First-principles data

CHGNet 0.3.0 (machine-learned potential) gives Ag6AsPS8 [Pm] (-2.4% strain along the [100] axis, no transverse cell relaxation) a strain energy of 1.359 meV per atom and a tension-positive uniaxial stress of -0.811 GPa.

DFT-r2SCAN predicts that KAuTe2 [P4/mbm] (fixed KAuSe2 cell) has a ⟨dNN⟩ of 2.828 Å and an average Te-site bond length (2 nearest neighbors) of 2.628 Å.

DFT-PBEsol predicts that Al2In2P3Sb [Pmm2] has an E_form of -0.26 eV/atom.

v2-sregTM gives Fe4Al3 [I4/mmm] a N(E) within ~0.2 eV of EF of 0.450 states/eV per atom, a spin polarization around the Fermi energy of 3.89 % and a largest atomic spin magnetic moment of 2.408 μ_B.

DFT-HSE06 predicts that Ag2CuZn [C2/m] has a lowest zone-centre optic mode frequency (negative when imaginary) of 85.09 1/cm.

EAM (force field) predicts that L1₁-ordered PtCu has a volume per atom of 12.8 Å^3/atom.

DFT-PBEsol gives Cd7Sn3 [C2/m] a computed energy band gap of 0.00 eV.

DFT-PBEsol gives hexagonal tungsten disilicide [P6_222] (+1% strain along the [1-100] axis, no transverse cell relaxation) a lowest zone-centre optic mode frequency (negative when imaginary) of 152.9 1/cm.

r2SCAN+SOC gives BaZnGe [P63/mmc] (+2.4% biaxial strain in the (0001) plane, other dimensions held) a N(E) within ~0.2 eV of EF of 0.151 states/eV per atom.

PET-OMat-S (machine-learned potential) gives Mg2Pd [I4/mmm] a volume per atom of 18.1 Å^3/atom.

As measured, unstrained Cu3PSe4 (Pmn21) has a volume of 20.39 Å³/atom (diffraction). DFT-HSE06 gives copper selenophosphate (Cu3PSe4) [P-43m] ((001) in-plane biaxial strain of -0.5%) a volume per atom of 20.7 Å^3/atom.

PBEsol+DMFT gives MnFe [P-6m2] a largest persistent d-electron local moment in the paramagnet of 0.366 μ_B, a maximum equal-time d-shell moment of 2.069 μ_B and a m*/m_band of 1.504.

DFT (LDA) gives CsHBrI [Pm] (remark: without LO-TO splitting) a maximum zone-center phonon frequency (no LO-TO splitting) of 873 1/cm.

PET-OMAD-S (machine-learned potential) gives LaAgGa2 [R-3m] a volume per atom of 21.5 Å^3/atom.

DFT-PBEsol predicts that Ti2GeO [R3m] has a bulk elastic modulus of 172 GPa.

DFT-r2SCAN predicts that Mg2Sn2GeO8 [C2] has a largest normal-mode wavenumber at the simulation cell's Brillouin-zone center of 702.1 1/cm and a mixing energy relative to Mg2Ge3O8 and Mg2Sn3O8 in the C2/m structure of 18.47 meV per atom.